PET-OMat-S (machine-learned potential) predicts that TaNiGa2 in P4/mmm has a V/N of 14.6 Å^3/atom.

When unstrained CoPt3 (Pm-3m) is measured, the volume is 14.06 Å³/atom (diffraction). DFT-PBEsol predicts that CoPt3 in Pm-3m (+2% biaxial strain in the (110) plane) has a V/N of 14.4 Å^3/atom.

DFT-PBEsol gives Cu2GaAlS4 in P1 (remark: doubtful: it relaxed to a cell whose proportions differ from the given one's by over 8%) a V/N of 18.2 Å^3/atom.

DFT-PBEsol predicts that CrPt4Pd3 in I4/mmm has a V/N of 14.5 Å^3/atom.

DFT (r2SCAN) predicts that VB4 in Immm has a V/N of 7.8 Å^3/atom.

DFT-PBEsol gives Li3SbS3 in R-3 a V/N of 19.8 Å^3/atom.

DFT (r2SCAN) gives ZrTiVN3 in P3m1 (under biaxial strain of +1.6% in the (0001) plane) a V/N of 10.3 Å^3/atom.

DFT-PBEsol predicts that LiSc2BiO6 in R3 has a V/N of 11.9 Å^3/atom.

PET-OMAD-S (machine-learned potential) predicts that Zn4HgSeTe4 in I4mm has a V/N of 24.5 Å^3/atom.

rVV10 predicts that ordered GaSe0.75S0.25 in Pm has a V/N of 24.8 Å^3/atom.

DFT-PBEsol predicts that ordered Mg0.4Zn0.6S in Imm2 (under uniaxial strain of +0.5% in the [010] direction) has a V/N of 20.5 Å^3/atom.

DFT (r2SCAN) predicts that BeZn2Se2Te in P3m1 has a V/N of 22.7 Å^3/atom.